DFT results

[rVV10] triclinic C11H24Cl6Al2Te2 [No. 2]: wavenumber of the lowest-lying optical phonon at the Brillouin zone centre (negative if imaginary) = 22.98 cm^-1
[r²SCAN] tetragonal TaW5Mo4 [No. 123] (remark: doubtful: two programs disagree under PBEsol): optical constant n at 589 nm = 3.619, k at 589 nm = 3.568, k at 193 nm = 3.403
[PBEsol+DMFT] NbCrIr6 [P4/mmm]: highest long-lived on-site d-electron moment in the paramagnetic (PM) phase = 1.480 μ_B, largest unscreened (instantaneous) d-shell local moment = 2.486 μ_B, quasiparticle mass renormalisation = 1.905
[GGA-PBEsol] Ag3Hg [Pm-3m]: wavenumber of the lowest-lying optical phonon at the Brillouin zone centre (negative if imaginary) = 87.69 cm^-1
[LC-ωPBE] α-SnS [Pnma], -1.6% biaxial strain in the (001) plane: calculated bandgap energy = 5.28 eV [experiment: unstrained SnS (orthorhombic (GeS-type, Pnma)): band gap 1.09 eV (single crystal, 300 K, optical absorption)]
[optB86b-vdW] trigonal Ta3TiC2Pb2 [No. 156]: N(E) within ~0.2 eV of E_F = 0.459 states/eV per atom
[HSE] tetragonal Co4ZnAl3 [No. 123]: B_0 = 194 GPa
[r²SCAN] monoclinic YMnIn [No. 12]: Debye temperature from elastic wave velocities = 277.9 K